Calculated properties

Calculations on CaV3O8 (C2/m) with MS0 yield a net magnetic moment μ of 0.08 μB per atom.

Calculations on GdTlS2 (R-3m) with HSE06 hybrid DFT yield a net magnetic moment μ of 1.75 μB per atom.

Calculations on Mn5Au (P-62m) with TPSS yield a net magnetic moment μ of 3.13 μB per atom.

With WC, we obtain for CuMn2Se4 (Fd-3m) (all spins aligned parallel) a net magnetic moment μ of 0.76 μB per atom.

Calculations on Na2MoF6 (P-31m) (+0.75% isotropic strain within the (10-10) plane) with HSE06 hybrid DFT yield a net magnetic moment μ of 0.22 μB per atom.

Calculations on B2 CoFe (Pm-3m) (+0.8% axial strain in the [001] direction) with WC yield a net magnetic moment μ of 2.23 μB per atom. When unstrained Fe0.5Co0.5 (Pm-3m) is measured, the saturation moment per atom is 2.42 μB (magnetization).

With TM, we obtain for FeNiAs (P-62m) (spins parallel) a net magnetic moment μ of 0.63 μB per atom.

With DFT (PBEsol), we obtain for HgPbMn2Te4 (C2/m) a net magnetic moment μ of 1.02 μB per atom.

Calculations on MnH2 (manganese dihydride) (Fm-3m) with DFT (PBEsol) yield a net magnetic moment μ of 0.81 μB per atom.

With r2SCAN meta-GGA, we obtain for D022 VPt3 (+0.75% isotropic strain within the (100) plane) a net magnetic moment μ of 0.27 μB per atom. As measured, unstrained VPt3 (I4/mmm) has a saturation moment per atom of 0.025 μB (4.2 K, high-field magnetization to 150 kOe).

Calculations on MoRhNi2 (P4/mmm) with v2-sregTM yield a net magnetic moment μ of 0.22 μB per atom.

With DFT (PBEsol), we obtain for Tl2MnSnTe4 (I-42m) (+2% biaxial (001) strain at constant perpendicular cell length) a net magnetic moment μ of 0.00 μB per atom.

With DFT (PBEsol), we obtain for Fe (iron) (Fm-3m) (remark: doubtful) a net magnetic moment μ of 0.49 μB per atom. Experiment gives Fe (phase not stated) a saturation moment per atom of 2.22 μB (bulk crystalline).

Calculations on Sc2MnNi (P4/mmm) with revTPSS yield a net magnetic moment μ of 0.75 μB per atom.

Calculations on BaMnOsO6 (P312) with r²SCAN-L yield a net magnetic moment μ of 0.56 μB per atom.

With r2SCAN meta-GGA, we obtain for NaCrSe2 (R-3m) a net magnetic moment μ of 0.75 μB per atom. As measured, NaCrSe2 (R-3m) has a saturation moment per atom of 0.75 μB (single crystal, in a saturating field, 2 K, SQUID magnetometry).

Calculations on Pd9NiAg2 (P4/mmm) (-3% biaxial strain in the (001) plane, other dimensions held) with PBEsol+SOC (remark: doubtful: the k-mesh, or the interpolation on it, may be too coarse) yield a net magnetic moment μ of 0.11 μB per atom.

With r2SCAN meta-GGA, we obtain for FeCo2Si (P4/mmm) a net magnetic moment μ of 1.46 μB per atom. Experiment gives FeCo2Si (Heusler L2_1, Fm-3m) a saturation moment per atom of 1.5 μB (low temperature magnetometry).

With HSE06 hybrid DFT, we obtain for BiFe2F9 (P321) (remark: not the ground state) a net magnetic moment μ of 0.83 μB per atom.

Calculations on Pt2NiAgCo8 (P2/m) (+1% uniaxial strain along [010]) with HSE06 hybrid DFT yield a net magnetic moment μ of 1.48 μB per atom.

With PBEsol+SOC, we obtain for FrCrTe2 (R-3m) (at the lattice parameters of FrCrSe2) a net magnetic moment μ of 0.74 μB per atom.

With DFT (PBEsol), we obtain for MnFe5Pt2 (I4/mmm) a net magnetic moment μ of 2.10 μB per atom.

Calculations on FePtGa2 (P4/mmm) (at the lattice parameters of FeNiGa2) with DFT-LDA yield a net magnetic moment μ of 0.00 μB per atom.

With r2SCAN meta-GGA, we obtain for half-Heusler DyNiSb a net magnetic moment μ of 1.65 μB per atom.

Calculations on Co3CuAl4 (P3m1) with DFT-LDA yield a net magnetic moment μ of 0.39 μB per atom.

Calculations on Sn2VMo2Te10 (P-3m1) with optB86b-vdW yield a net magnetic moment μ of 0.08 μB per atom.

With DFT-LDA, we obtain for AgCo4 (I4/m) a net magnetic moment μ of 1.31 μB per atom.

Calculations on FePdPtAu5 (Pmm2) with r2SCAN meta-GGA (remark: not the ground state) yield a net magnetic moment μ of 0.47 μB per atom.

With mBEEF, we obtain for Mn4GaGe3 (R3) a net magnetic moment μ of 1.32 μB per atom.

Calculations on Mo3Pt12Al (P4/mmm) (at the lattice parameters of Cr3Pt12Al) with HSE06 hybrid DFT yield a net magnetic moment μ of 0.35 μB per atom.

With DFT (PBEsol), we obtain for rhombohedral lanthanum chromite (+3% biaxial (10-10) strain at constant perpendicular cell length) a net magnetic moment μ of 0.00 μB per atom.

With r2SCAN meta-GGA, we obtain for Al2Co5Ni (I4/mmm) a net magnetic moment μ of 0.93 μB per atom.